DFT results

In3Al2As5 in R3m, -1% biaxial strain in the (0001) plane by optB88-vdW -> theoretical band gap 0.20 eV
Ta3WO8 in Cmmm by PET-OMat-S (machine-learned potential) (remark: without LO-TO splitting) -> highest zone-center phonon 730 cm⁻¹
MoAl2 in I41/amd, at 4 GPa by SCAN -> density of states within about 0.4 eV of the Fermi level 0.660 states/eV per atom
ordered Sc0.5Al0.5N in C2/m by DFT (PBEsol) (remark: without LO-TO splitting) -> highest zone-center phonon 711 cm⁻¹
FeCoPt in C2/m, +2% (100) biaxial strain by DFT (PBEsol) -> magnetic moment 1.60 μB per atom
tetragonal SiS2 in I-42d, +0.8% biaxial strain in the (001) plane by DFT (PBE) -> energy relative to the unstrained cell 0.157 meV/atom, mean in-plane stress, positive in tension 0.199 GPa
ordered Mg0.75Hg0.25O in Cmmm, -0.75% (100) biaxial strain by DFT (PBE) -> energy relative to the unstrained cell 1.038 meV/atom, mean in-plane stress, positive in tension -1.885 GPa
GeSi2N4 in Pm by GFN1-xTB (tight binding) (remark: doubtful) -> electron effective mass 1.32 electron masses
Mn in Im-3m by LDA (VWN) -> theoretical band gap 0.00 eV; vs measured: Mn (P4132): band gap 0 eV (a metal, no gap)
strontium hafnate in P4/mbm by DFT (PBE) -> volume 13.9 Å³ per atom
silver chromium disulfide in R3m by DFT-LDA -> largest spin moment on one atom 2.653 μB; vs measured: ordered moment 2.66 μB (for Cr, at 1.5 K, by neutron diffraction, on a powder)
MnVF5 in C2/c by PBE+U -> volume 14.0 Å³ per atom